Calculated properties

MACE-MPA-0 (machine-learned potential) gives trigonal MgCd3Hg2Te6 (P3m1, No. 156) (+2.4% uniaxial strain along [1-100]) a mean atomic volume of 37 Å^3/atom.
PBEsol predicts that rhombohedral CuAl2Ga3O8 (R3m, No. 160) has a mean atomic volume of 10 Å^3/atom.
LDA predicts that 4H-zinc monosulfide (P6_3mc, No. 186) (-0.5% uniaxial strain along [0001]) has a mean atomic volume of 18 Å^3/atom. Experimentally, unstrained ZnS (4-layer polytype, P63mc) has a volume of 19.81 Å³/atom (diffraction).
MACE-MPA-0+D3(BJ) (machine-learned potential) predicts that orthorhombic In2AlBAs4 (Amm2, No. 38) has a mean atomic volume of 23 Å^3/atom.
PET-OMAD-S (machine-learned potential) predicts that tetragonal HfZrH4 (P4/mmm, No. 123) has a mean atomic volume of 9 Å^3/atom.
PBEsol gives rhombohedral PdMg (R-3m, No. 166) a mean atomic volume of 16 Å^3/atom. As measured, PdMg (Pm-3m) has a volume of 15.19 Å³/atom (diffraction).
r2SCAN+rVV10 predicts that Ta2ZrVN4 (P4mm) (remark: not the ground state; doubtful) has a mean atomic volume of 11 Å^3/atom.
r2SCAN+D3(BJ) gives tetragonal NaLi3Se2 (P-4m2, No. 115) a mean atomic volume of 20 Å^3/atom.
r2SCAN predicts that rhombohedral BeHgZn2S4 (R3m, No. 160) (+1.5% uniaxial strain along [1-100]) has a mean atomic volume of 20 Å^3/atom.
r2SCAN+D3(BJ) gives hexagonal GaAlS2 (P-6m2, No. 187) a mean atomic volume of 22 Å^3/atom.
PBEsol gives monoclinic Nb2PtCu (C2/m, No. 12) a mean atomic volume of 15 Å^3/atom.
MACE-MPA-0 (machine-learned potential) gives Y2ScInN4 (P4/mmm) (+3% biaxial strain in the (001) plane) a mean atomic volume of 14 Å^3/atom.
r2SCAN gives orthorhombic AgHg2BS4 (Pmn2_1, No. 31) a mean atomic volume of 21 Å^3/atom.
HSE06 predicts that rhombohedral MnCo2Al4 (R-3m, No. 166) (remark: not the ground state) has a mean atomic volume of 13 Å^3/atom.
r2SCAN+SOC gives trigonal Ag2B (P-3m1, No. 164) a mean atomic volume of 14 Å^3/atom.
PBEsol predicts that high-temperature tetragonal niobyl phosphate (+1.6% biaxial strain in the (100) plane) has a mean atomic volume of 12 Å^3/atom. Experiment gives unstrained NbPO5 (P4/n) a volume of 11.97 Å³/atom (diffraction).
HSEsol predicts that tetragonal HfTiInAl (P4mm, No. 99) has a mean atomic volume of 18 Å^3/atom.
PET-MAD-S 1.6 (machine-learned potential) gives CsZnTlCl4 (I4mm) a mean atomic volume of 30 Å^3/atom.
PBEsol gives monoclinic BaRh2Zn (C2/m, No. 12) (remark: doubtful: it relaxed to a cell whose proportions differ from the given one's by over 8%) a mean atomic volume of 23 Å^3/atom.
r2SCAN gives Ca2PSb2 (Immm) a mean atomic volume of 26 Å^3/atom.
LDA gives tetragonal NbAuAl (I4mm, No. 107) a mean atomic volume of 16 Å^3/atom.
HSE06 predicts that orthorhombic InBiO4 (Cmcm, No. 63) has a mean atomic volume of 15 Å^3/atom.
PET-OMAD-S (machine-learned potential) gives BAlNP (Pmc21) a mean atomic volume of 11 Å^3/atom.
optB86b-vdW predicts that trigonal TaCo2P2 (P-3m1, No. 164) has a mean atomic volume of 13 Å^3/atom.
PBEsol gives monoclinic Cu4AlGaS6 (Cm, No. 8) (+1.2% biaxial strain in the (001) plane) a mean atomic volume of 18 Å^3/atom.
MACE-MPA-0 (machine-learned potential) gives ZrCu2Sn2 (I4/mmm) a mean atomic volume of 19 Å^3/atom.
MACE-MPA-0 (machine-learned potential) predicts that LaNiGa (P-6m2) has a mean atomic volume of 21 Å^3/atom. Experiment gives LaNiGa (P21/c) a volume of 20.64 Å³/atom (diffraction).
HISS gives orthorhombic AgAuC2N2S2 (Pmn2_1, No. 31) a mean atomic volume of 22 Å^3/atom.
LAK gives B19 VPt (Pmma, No. 51) (+1.5% uniaxial strain along [001]) a mean atomic volume of 15 Å^3/atom. In the lab, unstrained VPt (P4/mmm) shows a volume of 14.08 Å³/atom (diffraction).
HSE06 predicts that cubic CaGeO3 perovskite (Pm-3m) has a mean atomic volume of 10 Å^3/atom. As measured, CaGeO3 (Pnma) has a volume of 10.32 Å³/atom (diffraction).
MS0 gives rhombohedral KNbO3 (R3m) (+0.8% biaxial strain in the (11-20) plane) a mean atomic volume of 13 Å^3/atom. As measured, unstrained KNbO3 (P4mm) has a volume of 12.98 Å³/atom (diffraction).
rVV10 predicts that monoclinic Sc3Br2ClI6 (Cm, No. 8) has a mean atomic volume of 41 Å^3/atom.